Calculated properties

r2SCAN meta-GGA predicts that Th3As3Te [R3c] has a bulk modulus B of 90 GPa.
r²SCAN+U predicts that Cs4Fe5Ge4Si3O24 [P-1] has a bulk modulus B of 36 GPa.
r2SCAN meta-GGA predicts that Fe3CoLi4O8 [Pmma] has a bulk modulus B of 142 GPa.
r²SCAN+rVV10 gives Al5BeMg9Cu4LiTe20 [I-4] a bulk modulus B of 46 GPa.
r²SCAN+rVV10 gives NbCu2AgTe4 [P-42m] a bulk modulus B of 33 GPa.
r2SCAN meta-GGA gives Al2GaInSb4 [I-42m] a bulk modulus B of 52 GPa.
r2SCAN meta-GGA predicts that PtGe3O8 [C2/m] has a bulk modulus B of 251 GPa.
r2SCAN meta-GGA gives Pt3NiW2 [Pma2] a bulk modulus B of 304 GPa.
r²SCAN+U+rVV10 gives iron(III) oxide [C2/m] a bulk modulus B of 166 GPa. In experiments on Fe2O3 (corundum type, R-3c), the bulk modulus is 219 GPa (single crystal, 300 K, single-crystal X-ray diffraction).
r²SCAN+rVV10 gives graţianite (MnBi2S4) a bulk modulus B of 42 GPa.
r2SCAN meta-GGA gives HfRe [Pm-3m] a bulk modulus B of 218 GPa.
r2SCAN meta-GGA predicts that SnSbF7 [P-1] has a bulk modulus B of 18 GPa.
r2SCAN meta-GGA predicts that stannite silver zinc tin sulfide has a bulk modulus B of 62 GPa.
r²SCAN+rVV10 predicts that Cs2ZnO2 [I4/mmm] has a bulk modulus B of 29 GPa.
r2SCAN meta-GGA gives IrBa6O8 [Fm-3m] a bulk modulus B of 82 GPa.
r²SCAN+rVV10 predicts that Ca6Sb2Te3 [C2/m] has a bulk modulus B of 31 GPa.
r2SCAN meta-GGA predicts that CoTi2 [I4/mmm] has a bulk modulus B of 138 GPa.
r2SCAN meta-GGA gives Ti3Ge2Si [Pnma] a bulk modulus B of 143 GPa.
r²SCAN+rVV10 gives Cd3TeI4 [I-4m2] a bulk modulus B of 16 GPa.
r2SCAN meta-GGA predicts that Mg4Pd5Be [Cmmm] has a bulk modulus B of 111 GPa.
r2SCAN meta-GGA predicts that InPd2Y [I4/mmm] has a bulk modulus B of 112 GPa.
r2SCAN meta-GGA predicts that AlGaO3 [C2/m] has a bulk modulus B of 194 GPa.
r2SCAN meta-GGA gives PtCa2 [Pnma] a bulk modulus B of 49 GPa.
r²SCAN+rVV10 gives CuSr2LiAs2 [Pmmn] a bulk modulus B of 53 GPa.